Q: What does r2SCAN give for a neutral Li interstitial in Li2ReO3 (space group R-3c) (48-atom cell) (remark: doubtful)?
A: The largest displacement magnitude among host-lattice atoms is 0.502 Å.

Task: estimate the PBEsol result for orthorhombic RhSmO3 (001) (space group Pnma) (5.3 Å film).
Answer: surface formation energy 1.35 J/m²

Q: What does r2SCAN give for Fe4RhPd4 (space group I4/mmm)?
A: The net magnetization is 1.69 Bohr magnetons per atom.

Q: What does HSE06 give for 6H-ZnS (space group P63mc)?
A: The cell parameter a is 3.835 Å and the length of lattice vector c is 18.81 Å.
Measurements on it find a = 3.82, c = 18.72 Å (6H).

Task: estimate the HISS result for tetragonal ZnNa2SiSe4 (space group I-4).
Answer: calculated smallest valence-to-conduction band gap at the same k-point 3.686 eV

Q: What does LDA give for a thin film exposing the (010) face of Ni2Pt (about 11 Å thick, with Pd for the outermost Ni)?
A: The net magnetization is 0.48 Bohr magnetons per atom.

Q: What does PBEsol give for YInO3 (space group Pnma)?
A: The Hill-averaged shear modulus G_H is 57.90 GPa, the Hill-averaged Young's modulus is 154.7 GPa and the Hill-averaged Poisson ratio is 0.336.

Task: estimate the PBEsol result for orthorhombic HgMg3Se2Te2 (space group Amm2).
Answer: Hill-averaged shear modulus G_H 13.08 GPa, Hill-averaged Young's modulus 35.57 GPa, Hill-averaged Poisson ratio 0.360, aggregate compressional wave velocity V_P 3.550 km s⁻¹, speed of sound (shear waves, polycrystal) 1.661 km s⁻¹ and Debye temperature derived from elastic moduli 179.1 K

Task: estimate the WC result for rhombohedral CrTiC (space group R3m).
Answer: D(E) averaged from about 0.2 eV below to about 0.2 eV above E_F 0.870 states/eV per atom and average Fermi velocity 2.285 10⁵ m/s

Q: What does HSE12s give for a thin film exposing the (101) face of PtNb2 (about 12 Å thick, with Ta for the outermost Nb)?
A: The calculated bandgap energy is 0.00 eV.

Q: What does PBEsol give for orthorhombic europium dihydride (EuH2) (space group Pnma)?
A: The cell volume per atom is 12.4 A^3/atom.
In the lab, it shows a volume of 14.20 Å³/atom (diffraction).

Q: What does MS1 give for a (100) slab of orthorhombic hafnium(IV) oxide (HfO2) (space group Pmn21) (6.8 Å film) (remark: doubtful: it includes the strain energy of another functional's geometry)?
A: The surface formation energy is 1.53 J/m².

Task: estimate the PBEsol result for the (100) surface of WPt3 (space group Pmmn) (9.1 Å film).
Answer: surface formation energy 2.24 J/m²

Q: What does PBEsol give for the (100) surface of EuCuGa3 (space group I4mm) (8.4 Å film) (remark: not the ground state)?
A: The net magnetization is 1.42 Bohr magnetons per atom.

Q: What does r2SCAN give for tetragonal RuCr8 (110) (space group I4/mmm) (18.1 Å film)?
A: The D(E) averaged from about 0.2 eV below to about 0.2 eV above E_F is 0.983 states/eV per atom.

Task: estimate the HSE06 result for germanium on the boron site (site 2 of 2) in triclinic ZnLiBO3 (space group P-1) (1 in 8) (remark: doubtful: it includes the strain energy of another functional's geometry).
Answer: energy of substitution 4.40 eV

Q: What does r2SCAN give for monoclinic TiHf7C8 (space group C2/m)?
A: The cell parameter a is 11.29 Å, the lattice parameter b is 6.517 Å, the length of lattice vector c is 5.642 Å and the cell angle beta (conventional cell) is 109.5 deg.

Q: What does HISS give for tetragonal Au2Ti (101) (space group I4/mmm) (6.3 Å film)?
A: The work function is 4.63 eV.

Task: estimate the r2SCAN result for orthorhombic Ti4MgN5 (010) (space group Immm) (8.4 Å film).
Answer: D(E) averaged from about 0.2 eV below to about 0.2 eV above E_F 0.302 states/eV per atom

Task: estimate the MACE-MPA-0 (machine-learned potential) result for rhombohedral Hf3La4O12 (space group R-3).
Answer: E_f -3.69 eV per atom

Q: What does SCAN+rVV10 give for a neutral Se vacancy (3-fold site) in Al2Se5 (space group C2/m) (42-atom cell, Se-rich) (remark: doubtful: it includes the strain energy of another functional's geometry)?
A: The formation energy E_f is 3.54 eV.

Task: estimate the r2SCAN result for a neutral zinc-site vacancy (next to 12 Zn) in monoclinic AlZn7 (space group C2/m) (32-atom cell, Al-rich) (remark: doubtful).
Answer: formation energy E_f 0.30 eV

Task: estimate the DD-r2SCANH result for chlorine on the selenium site (site 4 of 5) in trigonal AlGa7Te3Se5 (space group P3m1) (6.67% Cl).
Answer: calculated largest spacing between adjacent energy levels near the Fermi level 1.056 eV and maximum local spin moment 0.083 μ_B

Q: What does PBEsol give for monoclinic Hg2CdZn2Se2Te3 (space group Cm)?
A: The E_f is -0.33 eV per atom.

Task: estimate the PBEsol+DMFT result for antimony on the silicon site in tetragonal GaNi4Ir2Si (space group P-4m2) (1 in 4).
Answer: largest paramagnetic-state d-shell local moment at long times 0.271 μ_B and max. instantaneous d moment 1.049 μ_B

Q: What does r2SCAN give for the (110) surface of RhPdNiAl (space group F-43m) (8.4 Å film)?
A: The net magnetization is 0.29 Bohr magnetons per atom.

Q: What does HSE06 give for silver on the mercury site in rhombohedral HgSrO2 (space group R-3m) (1 in 7) (remark: doubtful: it includes the strain energy of another functional's geometry)?
A: The energy of substitution is 1.79 eV.

Q: What does HSE06 give for orthorhombic GaCrAg2F8 (space group Cmmm)?
A: The cell parameter a is 7.427 Å, the lattice parameter b is 7.799 Å, the length of lattice vector c is 6.095 Å, the theoretical density is 4.604 g/cm³, the mean nearest-neighbour distance is 1.973 Å and the closest atom–atom distance is 1.822 Å.

Q: What does mBEEF give for hexagonal Al2AuAgO4 (space group P-6m2)?
A: The electron band mass is 0.54 mₑ.

Task: estimate the rMS-RPBEl result for a neutral osmium-site vacancy in cubic OsTiSr2O6 (space group Fm-3m) (40-atom cell).
Answer: D(E) averaged from about 0.4 eV below to about 0.4 eV above E_F 0.458 states/eV per atom

Q: What does LDA give for hexagonal VMo2WTe8 (space group P-6m2) (remark: doubtful: the moment doesn't fit the electron count, so bands are partly filled on this k-mesh)?
A: The maximum local spin moment is 0.772 μ_B.

Q: What does LDA give for orthorhombic SnAg2S2Se (space group Cmc21) (remark: doubtful: it includes the strain energy of another functional's geometry)?
A: The E_f is -0.21 eV per atom.